According to PBEsol, ordered Sc₀.₅In₀.₅N in P4/mmm (-3% isotropic strain within the (001) plane) has a volume per atom of 11 Å^3/atom. According to PBEsol, Al1 C1 Ta3 in Pm3̄m has a volume per atom of 15 Å^3/atom. At the optB88-vdW level, platinum (Pt) shows a volume per atom of 16 Å^3/atom. In experiments on it, the volume is 15.08 Å³/atom (diffraction). At the MACE-MPA-0 (machine-learned potential) level, D022 vanadium trialuminide (uniaxially strained by -2.4% along [110]) shows a volume per atom of 14 Å^3/atom. According to r2SCAN+rVV10, Pd3 Rh1 in Pm3̄m has a volume per atom of 15 Å^3/atom. At the rigid-ion Morse (force field) level, zinc oxide (ZnO) in F4̄3m (at 12 GPa) shows a volume per atom of 11 Å^3/atom. When ZnO (P63mc) at ambient pressure is measured, the volume is 11.90 Å³/atom (298 K, diffraction). According to PBEsol, ferroelectric lithium niobate has a volume per atom of 11 Å^3/atom. Experiment gives it a volume of 10.62 Å³/atom (300 K, diffraction). At the r2SCAN level, VNbCN in P3m1 shows a volume per atom of 10 Å^3/atom. According to PBE, δ-HAlO₂ in Pmn2₁ (-1.5% isotropic strain within the (001) plane) has a volume per atom of 7 Å^3/atom. Experimentally, unstrained HAlO2 (Pmn21) has a volume of 7.05 Å³/atom (diffraction). At the PET-OMAD-S+D3(BJ) (machine-learned potential) level, hexagonal lanthanum oxysulfide (+1.5% isotropic strain within the (0001) plane) shows a volume per atom of 19 Å^3/atom. When unstrained La2O2S (P-3m1) is measured, the volume is 19.70 Å³/atom (diffraction). At the PBEsol level, ordered In₀.₅Al₀.₅N in R3m (-1.6% isotropic strain within the (0001) plane) shows a volume per atom of 13 Å^3/atom. At the CHGNet 0.3.0 (machine-learned potential) level, tetragonal strontium carbide shows a volume per atom of 19 Å^3/atom. When it is measured, the volume is 19.09 Å³/atom (diffraction). At the PET-OMAD-S (machine-learned potential) level, TaP in I41md (at 4 GPa) shows a volume per atom of 15 Å^3/atom. According to PBE, TaMo in Pm-3m has a volume per atom of 17 Å^3/atom. At the PBEsol level, cubic antiperovskite Ca₃NSb (uniaxially strained by +2.4% along [001]) shows a volume per atom of 22 Å^3/atom. Experimentally, unstrained Ca3NSb (Pm-3m) has a volume of 22.87 Å³/atom (diffraction). According to PBEsol, ordered K₀.₇₅Na₀.₂₅Cl in Pm3̄m has a volume per atom of 28 Å^3/atom.